Calculated properties

Compound; Space group; Case; Functional; Remark; Calculated energy gap [eV]; experimental value
PbTe₂; Pa3̄, No. 205; -; r2SCAN; -; 0.4; -
MgAl₂Te₄; I422, No. 97; under an applied pressure of 4 GPa; r2SCAN; -; 0.2; -
wurtzite-stannite copper zinc silicon selenide; -; under an applied pressure of 1 GPa; HSE12; -; 2.1; Cu2ZnSiSe4 (wurtz-stannite, Pmn21) at ambient pressure: band gap = 2.15 eV (indirect, E perpendicular to c, extrapolated to 0 K)
boron monoselenide; R3̄m, No. 166; under an applied pressure of 2 GPa; TASK; -; 2.3; -
ytterbium(II) iodide; Pnnm, No. 58; -; MS-PBEl; 4f levels left out; 4.1; -
Pb₂SeTe; P3m1, No. 156; -; GW (G0W0 from r²SCAN); -; 1.5; PbSe0.5Te0.5 (alloy, Fm-3m): band gap = 0.3 eV (300 K, optical gap)
CSi₅; R32, No. 155; +1% biaxial strain parallel to (0001), zero out-of-plane strain; PBEsol; -; 0.0; -
Eu₂CuAu₃Pb₄; C222, No. 21; -; BEEF-vdW; -; 0.0; -
Mn₂Co₃Si; P6₃/mmc, No. 194; -; HSE06; -; 0.0; -
H₃Se₂; P1, No. 1; under an applied pressure of 4 GPa; rev-vdW-DF2; -; 1.4; -
ditantalum nitride; P3̄1m, No. 162; (0001) biaxial strain, ε = -1.5%; LDA; -; 0.0; unstrained Ta2N (phase not stated): band gap = 0 eV (metallic, no gap)
BaAlGeH; P3m1, No. 156; ε_[0001] = +0.5%, uniaxial; TASK; -; 1.4; -
TiMo₅; P3̄m1, No. 164; -; rev-vdW-DF2; -; 0.0; -
Pb₄SSe₂Te; Cmme, No. 67; -; HSE06; -; 0.6; -
Bi₂FeScO₆; P4/mmm, No. 123; -; AM05; -; 0.0; -
Ni₂GeS₄; Fd3̄m, No. 227; (001) biaxial strain, ε = +1.5%; r²SCAN+SOC; -; 0.0; -
Al₅InP₂As₄; P3m1, No. 156; -; GW (G0W0 from PBE); -; 1.4; -
HfZr2NbTe8; C2/m; -; MS-B86bl; -; 0.0; -
lutetium pyrosilicate; C2/m, No. 12; under an applied pressure of 3 GPa; HSE06; -; 6.6; Lu2Si2O7 (C2/m) at ambient pressure: optical gap = 7.15 eV (10 K, exciton peak in synchrotron VUV luminescence excitation)
Ca₂MgHgAs₄; I4̄m2, No. 119; lattice parameters set to Ba₂MgHgAs₄ values; PBEsol; -; 0.0; -
Pt₃Co₇; Amm2, No. 38; -; r2SCAN; -; 0.0; -
La₂YAu₃O₆; C2/m, No. 12; -; HSE06; -; 3.6; -
CuZrF6; P2/c; -; PBEsol+DMFT; -; 5.0; -
TiCrAl₆; P4/mmm, No. 123; -; LDA+SOC; -; 0.0; -
Mn3Ir; Pm-3m; -; PBEsol; -; 0.0; band gap = 0 eV (L12 (AuCu3 type), metallic, no gap)
calcium ferrite-type CaAl₂O₄; -; (001) biaxial strain, ε = -1.5%; r²SCANh; -; 6.3; -
Cd₂Hg₂Te₃S; P1, No. 1; ε_[001] = -1%, uniaxial; WC; -; 0.0; -
Mn2Pb; P-62m; -; r2SCAN; -; 0.0; -
V₃WSi₂C₆; P3m1, No. 156; lattice parameters set to Nb₃WSi₂C₆ values; HSE06; -; 0.0; -
PbSnTe₂; P1̄, No. 2; C2/m configuration; B1WC; -; 0.8; -
magnesium sulfide; P3m1, No. 156; -; LDA; -; 3.1; -
CaPdO₃; P6₃mc, No. 186; lattice parameters set to CaNiO₃ values; HSE06; doubtful; 3.2; -